DFT results

Within LDA, Fe2Co2Ga (R-3m) is found to have a volume of 10.8 Å³ per atom.
Within PBEsol, NiIn2O4 (Imma) is found to have a volume of 12.4 Å³ per atom.
Within PBEsol, K4Ge4As2SbP (Cm) is found to have a volume of 27.4 Å³ per atom.
Within r²SCAN, TiCoIrAg (P4_222) (remark: doubtful) is found to have a volume of 14.7 Å³ per atom.
Within r²SCAN, zinc(II) selenide (started as zinc blende) is found to have a volume of 22.7 Å³ per atom. Experimentally, it has a volume of 22.55 Å³/atom (diffraction).
Ir2PbB2 (I4/mmm) was studied in OFR2, where its volume equals 13.9 Å³ per atom.
C2As2F12N2Te4 (P21/c) (at 2 GPa) was studied in rVV10, where its volume equals 16.9 Å³ per atom.
In5PSb4 (I-4) (at 3 GPa) was studied in HSE06, where its volume equals 31.1 Å³ per atom.
Ru4NiAl5 (C2/m) (-1.5% uniaxial strain along [010]) was studied in PBEsol, where its volume equals 12.8 Å³ per atom.
Within HSE06+D3, C6H11Cl3O2 (P2_1/c) (at 4 GPa) is found to have a volume of 8.5 Å³ per atom. Experimentally, C6H11Cl3O2 (P21/c) at ambient pressure has a volume of 10.42 Å³/atom (223 K, diffraction).
Cd3Mg4SSe6 (Cm) was studied in PBEsol, where its volume equals 26.5 Å³ per atom.
HgGeH6 (Fm-3m) was studied in SevenNet-l3i5 (machine-learned potential), where its volume equals 11.6 Å³ per atom.
Within PET-OMAD-S (machine-learned potential), YSiGe (P6_3/mmc) is found to have a volume of 19.8 Å³ per atom.
CdO (Fm-3m) was studied in optB88-vdW, where its volume equals 13.3 Å³ per atom. Measurements on it find a volume of 12.94 Å³/atom (diffraction).
Co5CuAl4 (P4/mmm) was studied in CHGNet 0.3.0 (machine-learned potential), where its volume equals 11.6 Å³ per atom.
Sc5In4Ge (P4/mmm) (-1.5% biaxial strain in the (110) plane) was studied in PET-OMat-S (machine-learned potential), where its volume equals 21.5 Å³ per atom.
CaCuSb (P6_3/mmc) was studied in PBEsol, where its volume equals 22.6 Å³ per atom. Measurements on CaCuSb (P63/mmc) find a volume of 23.29 Å³/atom (diffraction).
Within r²SCAN, HfZrN2 (P-6m2) (started as P3m1) is found to have a volume of 11.8 Å³ per atom.
K2PdH6 (Fm-3m) was studied in LDA, where its volume equals 13.7 Å³ per atom.
Mo2Ni (I4/mcm) (-0.8% biaxial strain in the (001) plane) was studied in SOGGA, where its volume equals 13.5 Å³ per atom.
Hf3Zr3CoBi2 (P-62m) (-0.5% biaxial strain in the (0001) plane) was studied in r²SCAN, where its volume equals 21.5 Å³ per atom.
Within rVV10, C8H6N2O2Se4 (P-1) (+1.6% biaxial strain in the (100) plane) is found to have a volume of 13.1 Å³ per atom.
C9H5N (P-1) (-1.5% biaxial strain in the (001) plane) was studied in PET-OMAD-S+D3(BJ) (machine-learned potential), where its volume equals 10.2 Å³ per atom. Experimentally, unstrained C9H5N (P-1) has a volume of 11.28 Å³/atom (120 K, diffraction).
Within PBEsol, In5GaSb5As (P3m1) (+0.75% biaxial strain in the (0001) plane) is found to have a volume of 32.9 Å³ per atom.
Within r²SCAN, AlInBi4Se8 (P2/m) (-1% uniaxial strain along [100]) is found to have a volume of 27.5 Å³ per atom.
Within r²SCAN, zinc telluride (R3m) is found to have a volume of 28.6 Å³ per atom. When ZnTe (F-43m) is measured, the volume is 28.22 Å³/atom (diffraction).
Within PET-OMat-S (machine-learned potential), HfFe2Sn3 (Cmmm) is found to have a volume of 20.1 Å³ per atom.
K2H4FeS2O10 (P-1) was studied in MACE-MPA-0 (machine-learned potential), where its volume equals 12.6 Å³ per atom.
Ti5Ni3Pd3Al (Imm2) (at 9 GPa) was studied in r²SCAN, where its volume equals 13.5 Å³ per atom.
Within SevenNet-l3i5 (machine-learned potential), HfZrTi2Fe2Ru2 (P-4m2) is found to have a volume of 15.4 Å³ per atom.
Within HSE06, Zr8Rh (I4/mmm) is found to have a volume of 21.6 Å³ per atom.
Pd2AgCu3 (I4/mmm) was studied in HSE06, where its volume equals 13.9 Å³ per atom.